## Mn3GeC [Pm-3m], Sn substituting for Ge, 1 in 7
DFT-r2SCAN results
mean density of states in a window of roughly ±0.4 eV centred on EF: 0.520 states/eV per atom
spin polarisation of the electronic states near the Fermi level: -41.98 %
total spin magnetic moment of the cell: 74.06 μ_B
maximum local spin moment: 3.351 μ_B

## CuSc5Zn4 [P4/mmm, #123], (101) surface plane, 9.6-Å-thick slab
DFT (LDA) results
mean density of states in a window of roughly ±0.2 eV centred on EF: 1.083 states/eV per atom

## Ge11Sn [R3, #146], neutral Ge vacancy defect (site 4 of 7), 48-atom host supercell
DFT-r2SCAN results
mean outward displacement of first-shell atoms from the defect site: -0.374 Å
largest atomic shift in the host crystal: 0.429 Å

## fluorite-type In2Pt, Cd on the Pt site, with 12.5% cadmium
DFT-HSE06 results
mean density of states in a window of roughly ±0.4 eV centred on EF: 0.333 states/eV per atom

## AuCuRb2Te2, slab model of the (100) surface, about 8 Å thick, orientation given in the ordered crystal's axes, with thallium in place of the outermost rubidium
HISS results
computed bandgap energy: 1.13 eV

## Cu2HfS4Tl2 [C2/m, #12], (010) surface plane, 7.4-Å-thick slab
PET-MAD-S 1.6 (machine-learned potential) results
surface energy γ: 0.46 J/m^2

## RhZn4Zr5 [P4/mmm, #123]
DFT-PBEsol results
formation enthalpy: -0.39 eV per atom

## C4Mo2SiTi [P3m1, #156], (11-20) surface plane, 8.3-Å-thick slab
DFT (LDA) results
remark: doubtful: the gap is so narrow that the bands may be crossed or inverted
computed smallest valence-to-conduction band gap at the same k-point: 0.119 eV

## AgCrSrTe3 [P21/m, #11], (010) surface plane, 6.3-Å-thick slab
DFT-r2SCAN results
⟨dNN⟩: 2.797 Å
extent of the slab's atomic coordinates along the surface normal: 5.409 Å
minimum interatomic distance: 2.632 Å

## VSe2, sheet
DFT-HSE06 results
computed widest DOS gap near the Fermi level EF: 0.882 eV
computed energy separation between the highest filled and lowest empty states: 0.882 eV
maximum local spin moment: 1.276 μ_B

## Pd2Y3 [P4/mbm, #127]
r2SCAN+D3(BJ) results
mean atomic volume: 23.7 Å^3/atom

## AgCdCuGeSe4 [I-4, #82], Au on the Ag site, 1 in every 4 substituted
DFT-r2SCAN results
computed energy separation between the highest filled and lowest empty states: 0.000 eV

## Ge4Zr5 [P63/mcm, #193], Hf on the Zr site (7-fold site), 1 in every 20 substituted
DFT-PBEsol results
substitutional energy: 0.27 eV

## SrMn2SiGe [Cmcm]
PBEsol+SOC results
remark: doubtful: the result may owe much to the strain of another method's geometry
magnetization M: 1.27 μ_B/atom

## AgAuZr4 [P4/mmm, #123]
DFT-PBEsol results
bulk elastic modulus: 122 GPa

## CdF4Rb2 [I4/mmm, #139], (001) surface plane, 13.8-Å-thick slab
DFT-PBEsol results
CBM depth below vacuum: 1.88 eV

## ZrIrGa5 [P4/mmm]
DFT-HSE06 results
mean density of states in a window of roughly ±0.4 eV centred on EF: 0.299 states/eV per atom

## As2GaIn [Cmmm, #65]
mBEEF results
remark: doubtful: it includes the strain energy of another functional's geometry
formation enthalpy: -0.30 eV per atom

## CsH [P63/mmc], (10-10) surface, 7.4 Å film
DFT-r2SCAN results
ionization energy: 2.37 eV

## As2Li4Sr [R-3m, #166], Bi on the As site, 1 in every 14 substituted
BLYP+D3 results
remark: doubtful: it includes the strain energy of another functional's geometry
substitutional energy: 1.19 eV

## orthorhombic strontium digermanide, Ca on the Sr site (9-fold site), 1 in every 8 substituted
DFT-PBEsol results
substitutional energy: 0.09 eV

## Al5Cu4Ni [P4/mmm, #123], (101) surface plane, 11.6-Å-thick slab
DFT-r2SCAN results
mean density of states in a window of roughly ±0.2 eV centred on EF: 0.293 states/eV per atom

## HfNiSi [R-3m], (10-11) surface, 7.0 Å film
DFT-r2SCAN results
⟨dNN⟩: 2.396 Å
extent of the slab's atomic coordinates along the surface normal: 6.046 Å
minimum interatomic distance: 2.224 Å

## HfPt2S10Ta2 [P-1, #2], neutral native Pt interstitial, relative to the pure elements, supercell of 30 atoms
vdW-DF2 results
remark: doubtful: it includes the strain energy of another functional's geometry
defect formation energy: 2.21 eV

## Ge2HfO8Sn [Cmmm, #65]
HISS+SOC results
CBM effective mass: 0.33 m_e

## Ga2NP [Pmc21], (110) surface, 12.1 Å film
DFT-HSE06 results
computed bandgap energy: 1.98 eV

## AgBS2 [P21, #4], (001) surface plane, 14.2-Å-thick slab
HISS results
remark: doubtful: it includes the strain energy of another functional's geometry
surface energy γ: 0.21 J/m^2

## Ir3LaZn2 [P6/mmm, #191], neutral native Zn interstitial, 36-atom host supercell
vdW-DF-C09 results
mean density of states in a window of roughly ±0.4 eV centred on EF: 0.716 states/eV per atom

## As2Au2BaCa [P-3m1, #164], (11-20) surface plane, 8.9-Å-thick slab
MS1 results
electron work function: 3.24 eV

## As2La3P [Immm, #71]
PET-MAD-S 1.6 (machine-learned potential) results
formation enthalpy: -1.83 eV per atom

## BiO2 [C2/c]
r2SCAN+D3(BJ) results
computed bandgap energy: 1.65 eV
experimental value: optical gap 2.0 eV (at an unstated temperature)

## AgF4Pd, slab model of the (100) surface, t_film ≈ 11 Å, surface ∥ parent {110}_tet, Br replacing the outermost F
DFT-HSE06 results
electron work function: 5.84 eV